First-principles data

germanium selenide, isolated sheet, +4.8% uniaxial strain along the shortest lattice vector, other dimensions fixed
functional: HSEsol
computed band gap Eg: 1.3 eV

hexagonal LaCrGe3 (lanthanum chromium germanide) [No. 194]
functional: DFT (PBEsol)
length of lattice vector a: 6.125 Å
cell length c: 5.652 Å
crystal density: 7.392 g/cm^3
mean nearest-neighbour distance: 2.592 Å
observed: a = 6.198, c = 5.765 Å (polycrystal, 295 K, powder X-ray diffraction)

CoCrCl6 (cobalt chromium chloride), isolated sheet
functional: DFT (PBE)
magnetization M: 0.4 μ_B/atom

B2 nickel monosilicide [No. 221]
functional: r2SCAN meta-GGA
volume per atom: 11 Å³ per atom
observed: NiSi (Pnma): volume = 12.09 Å³/atom (diffraction)

monoclinic Hf4Ti3N7 (hafnium titanium nitride) [No. 12]
functional: r2SCAN meta-GGA
electronic density of states near the Fermi level (within about 0.4 eV): 0.368 states/eV per atom

orthorhombic MnCoB2 (manganese cobalt boride) [No. 31]
functional: SevenNet-l3i5 (machine-learned potential)
ΔHf: -0.4 eV atom⁻¹

tetragonal Cd5S2Se2Te [No. 119]
functional: Stillinger-Weber (force field)
lowest zone-centre optic mode frequency (negative when imaginary): 53.21 cm-1

cubic Ca3GeP [No. 221]
functional: DFT (PBEsol)
electronic density of states near the Fermi level (within about 0.2 eV): 0.908 states/eV per atom

monoclinic W4Mo intermetallic [No. 12], +2.4% isotropic strain within the (100) plane
functional: BLYP
computed band gap Eg: 0.0 eV

trigonal Pb3Se2Te [No. 164]
functional: MACE-MPA-0 (machine-learned potential)
remark: without LO-TO splitting
highest-frequency Γ mode without LO–TO splitting: 167 cm-1

Cu3AsP2Cl2 [Fmm2], at 4.5 GPa
functional: DFT (PBE)
distance from As to its farthest first-shell neighbor: 2.292 Å
ΔV/V: -7.970 %

WC-type NbN [P-6m2], at 4 GPa
functional: DFT (PBEsol)
electronic density of states near the Fermi level (within about 0.2 eV): 0.118 states/eV per atom

rhombohedral SnSi4CGe4 [No. 160]
functional: WC
remark: doubtful: it includes the strain energy of another functional's geometry
ΔHf: 0.3 eV atom⁻¹

hcp Zn [P63/mmc], +2% uniaxial strain along [0001], other dimensions held
functional: r2SCAN meta-GGA
lowest zone-centre optic mode frequency (negative when imaginary): 73.57 cm-1

HfZr3O8 [P-4m2], -3% uniaxial strain along [110]
functional: HSE06@PBE
computed band gap Eg: 6.1 eV

rhombohedral Li2Sb2O3Te3 [No. 146], [0001] axis strained by -3%, remaining dimensions unchanged
functional: DFT (PBEsol)
mean nearest-neighbour distance: 2.322 Å
minimum distance from Te to its nearest neighbors: 2.895 Å
distance from Te to its farthest first-shell neighbor: 3.297 Å

In2GaP3 [P3m1], +1.5% uniaxial strain along [0001]
functional: HSE06@PBE
computed band gap Eg: 1.3 eV

tetragonal BaSrHf2O6 (barium strontium hafnium oxide) [No. 123]
functional: DFT (PBE)
computed direct band gap: 3.716 eV

hexagonal ZrCo6Ge3Si3 [No. 187], biaxially strained by +2.4% in the (0001) plane, cell otherwise fixed
functional: r2SCAN meta-GGA
remark: doubtful
strain energy: 17.63 meV/atom

tetragonal yttrium tantalate [No. 115]
functional: GW (G0W0@PBE)
computed direct band gap: 4.279 eV
observed: YTaO4 (C2/c): band gap = 5.0 eV (transmittance)

rhombohedral tungsten disulfide, biaxially strained by -3.6% in the (0001) plane, cell otherwise fixed
functional: MS2
computed direct band gap: 2.269 eV
observed: unstrained WS2 (3R, R3m): smallest direct gap = 2.06 eV (77 K, A exciton transition energy, exciton binding not added)

CdSn3O4, sheet
functional: r2SCAN meta-GGA
mean nearest-neighbour distance: 2.164 Å
thickness excluding van der Waals radii: 2.280 Å
length of lattice vector a: 4.176 Å
unit-cell edge length b: 7.240 Å
average distance from the Cd site to its 4 nearest neighbors: 2.197 Å

trigonal HgCd3S4 (mercury cadmium sulfide) [No. 156]
functional: PBE+D3(BJ)
electron effective mass m*: 0.08 m0

hexagonal Nb2CPb [No. 194]
functional: LAK
remark: doubtful: it includes the strain energy of another functional's geometry
ΔHf: -0.3 eV atom⁻¹

cubic Ta6NiZn intermetallic [No. 200]
functional: PET-OMat-S (machine-learned potential)
lowest zone-centre optic mode frequency (negative when imaginary): 76.11 cm-1

rhombohedral LaFe3B4O12 [No. 155], -0.75% isotropic strain within the (0001) plane
functional: r2SCAN meta-GGA
remark: not the ground state
strain perpendicular to the (0001) plane: 0.866 %

B11 ZrAg [No. 129]
functional: DFT (PBEsol)
volume per atom: 19 Å³ per atom
observed: volume = 19.85 Å³/atom (diffraction)

trigonal ScBP2 [No. 164]
functional: PBEsol+SOC
electronic density of states near the Fermi level (within about 0.2 eV): 0.273 states/eV per atom

indium monosulfide, isolated sheet, +0.8% in-plane uniaxial strain perpendicular to the shortest lattice vector
functional: PBE+D2
remark: doubtful
hole eff. mass (directional harmonic avg.): 3.751 m0

orthorhombic MgZnO2 (magnesium zinc oxide) [No. 31]
functional: DFT-LDA
computed band gap Eg: 2.0 eV
observed: MgZnO2 (alloy, P63mc): band gap = 4.5 eV (film)

MoSSe, isolated sheet, +1% in-plane biaxial strain
functional: DFT (PBEsol)
remark: doubtful
ionisation energy: 5.5 eV

WSSe, sheet
functional: r2SCAN+SOC
ionisation energy: 5.3 eV